When Al₃AsSb₂ (Imm2) ((001)-plane biaxial strain: +1.6%) is calculated with LDA, the ΔE vs. the undeformed cell is 3.598 meV/atom and the ⟨σ∥⟩ (tension positive) is 1.365 GPa.

We ran r²SCAN on Pb₈Cd₂S₅Te₅ (Cm) (uniaxial strain ε = -2% along [100]) (remark: doubtful) and found that its direction-averaged hole mass mh (harmonic mean) is 0.507 mₑ.

When WC-type NbN (P-6m2) ((0001)-plane biaxial strain: +1.5%) is calculated with LDA, the calculated energy band gap is 0.0 eV. Experiment gives unstrained NbN (Fm-3m) a band gap of 0 eV (a metal, no gap).

We ran SevenNet-0 (machine-learned potential) on TiAg₃ (Pm-3m) and found that its E_f is 0.1 eV per atom.

When a freestanding sheet of HfSn₃Se₆S₂ (ε_biax = +0.75% in plane) is calculated with PBE, the VBM depth below vacuum is 6.0 eV.

When a sheet of InScS3 is calculated with LDA, the CBM depth below vacuum is 6.1 eV.

When CdMnSe2 (Cm) (+1.5% uniaxial strain along [001]) is calculated with LDA, the electron band mass is 0.13 mₑ.

We ran r²SCAN on Ba₃Zr₂TiO₉ (P4/mmm) (uniaxial strain ε = +0.5% along [110]) and found that its mean strain normal to the load axis is -0.120 %.

We ran PBE on MgO and found that its E_f is -2.7 eV per atom. Experiment gives it a formation enthalpy of -143.84 kcal/mol (fcc, 298 K).

When Zn5HgTe6 (P3m1) is calculated with HSE06, the calculated energy band gap is 1.5 eV.

We ran PBEsol on Ba₂FeVO₆ (Pmm2) (uniaxial strain ε = -2.4% along [100]) and found that its cell volume per atom is 12 Å^3/atom.

We ran PBEsol on Cd4SSe2Te (P3m1) (+1% biaxial strain in the (0001) plane) and found that its lattice parameter a is 4.374 Å, its c-axis lattice parameter is 14.03 Å, its ρ_calc is 5.480 g/cm³, its mean nearest-neighbour (NN) spacing is 2.626 Å, its minimum first-shell distance around Se is 2.634 Å and its d_max from Se to its first coordination shell is 2.656 Å.

When HfZrO4 (P-4m2) (+2.4% biaxial strain in the (100) plane) is calculated with PBE, the cell volume per atom is 12 Å^3/atom.

When WTaS₂Se₂ (P3m1) is calculated with vdW-DF2, the density of states at the Fermi energy is 0.480 states/eV per atom.

We ran LDA on Co₃PdTe₄ (P2/m) (remark: doubtful: it includes the strain energy of another functional's geometry) and found that its E_f is -0.2 eV per atom.

We ran Stillinger-Weber (force field) on CdZn₂STe₂ (Cm) and found that its Voigt–Reuss–Hill shear modulus is 28.03 GPa, its modulus of elasticity (Hill average) is 73.93 GPa, its isotropic Poisson ratio (VRH) is 0.319, its longitudinal acoustic velocity (polycrystalline average) is 4.397 km s⁻¹, its transverse sound velocity vt of the polycrystalline aggregate is 2.268 km s⁻¹ and its Debye temperature from elastic wave velocities is 252.2 K.

When MnFePt₆ (P4/mmm) is calculated with PBE, the net magnetization is 1.1 Bohr magnetons per atom.

When SiO₂ (I4₁/amd) is calculated with HSE06+D3(BJ), the calculated energy band gap is 8.2 eV. Measurements on SiO2 (amorphous, fused silica) find a band gap of 9.0 eV (298 K).

We ran SevenNet-0 (machine-learned potential) on Ag₃Cu₃Sn₂ (Amm2) (uniaxial strain ε = +0.5% along [010]) and found that its ΔE vs. the undeformed cell is 0.047 meV/atom and its uniaxial stress σ (positive in tension) is 0.175 GPa.

When SnGe₂SiO₈ (Cmm2) is calculated with PET-MAD-S 1.6 (machine-learned potential), the cell volume per atom is 10 Å^3/atom.

We ran LDA on Si₄GeSn₃ (P2) and found that its cell volume per atom is 25 Å^3/atom.

We ran GFN1-xTB (tight binding) on Pb₂SeTe (P4mm) (uniaxial strain ε = -0.5% along [001]) (remark: without LO-TO splitting) and found that its highest optical phonon frequency at Γ is 148 cm-1.

We ran PET-OMAD-S (machine-learned potential) on Nb and found that its longitudinal acoustic velocity (polycrystalline average) is 4.486 km s⁻¹, its transverse sound velocity vt of the polycrystalline aggregate is 1.589 km s⁻¹ and its Debye temperature from elastic wave velocities is 206.8 K. Measurements on Nb (Im-3m) find a longitudinal speed of sound of 5.1 km/s (298 K), a transverse speed of sound of 2100 m/s (bcc) and a Debye temperature of 275 K (compiled low-temperature limit).

When Ga3V3N8 (P-6) (+3% uniaxial strain along [0001], other dimensions held) is calculated with PBEsol, the mean nearest-neighbour (NN) spacing is 1.800 Å, the minimum first-shell distance around N is 1.736 Å and the d_max from N to its first coordination shell is 2.003 Å.